- monoclinic Ba2SrWO6 (C2/m, monoclinic), P_O (5-fold site), site fraction 1/24: r²SCAN (remark: doubtful) computed widest DOS gap near the Fermi level E_F 1.081 eV
- triclinic Mg7ReP4N12 (P1, triclinic), close dopant pair: HSE computed widest DOS gap near the Fermi level E_F 1.353 eV, computed energy gap between occupied and unoccupied states 1.353 eV, pair interaction energy E_int (negative values indicate attraction) -1.379 eV
- TiO2-II, Sn_Ti, site fraction 1/8: HSE computed widest DOS gap near the Fermi level E_F 4.134 eV, computed energy gap between occupied and unoccupied states 4.134 eV; vs experiment: TiO2 (Pbcn): optical gap 3.18 eV (nanostructure, roughly, taken as an indirect gap, at an unstated temperature, by EELS and diffuse reflectance, on a nanocrystalline powder)
- BaNiO3 (P63mc), Cu substituting for Ni, 1 in 6: DD-RSH-CAM (remark: doubtful) computed widest DOS gap near the Fermi level E_F 1.023 eV